Task: estimate the DFT (r2SCAN) result for CuAlS2 (P63/mmc) (+2.4% uniaxial strain along [11-20], other dimensions held) (remark: without LO-TO splitting).
Answer: highest optical phonon frequency at Γ 491 cm-1
In the lab, unstrained CuAlS2 (I-42d) shows a highest zone-centre phonon of 446 cm⁻¹ (single crystal, 300 K, Raman scattering).

Task: estimate the DFT (PBEsol) result for Mg2Sc2Ni (I4/mmm) (-2% biaxial strain in the (001) plane).
Answer: electronic DOS in a window of about ±0.2 eV centered on the Fermi energy 0.610 states/eV per atom and mean in-plane normal stress in the tension-positive convention -1.236 GPa

Task: estimate the PET-OMat-S (machine-learned potential) result for MgAu5 (P-62m, No. 189).
Answer: wavenumber of the lowest-lying optical phonon at the Brillouin zone centre (negative if imaginary) 60.96 cm-1

Task: estimate the hybrid DFT (HSE06) result for Cs2La2SSe3 (P3m1, No. 156) (+1.5% biaxial strain in the (0001) plane).
Answer: calculated minimum direct band gap 3.430 eV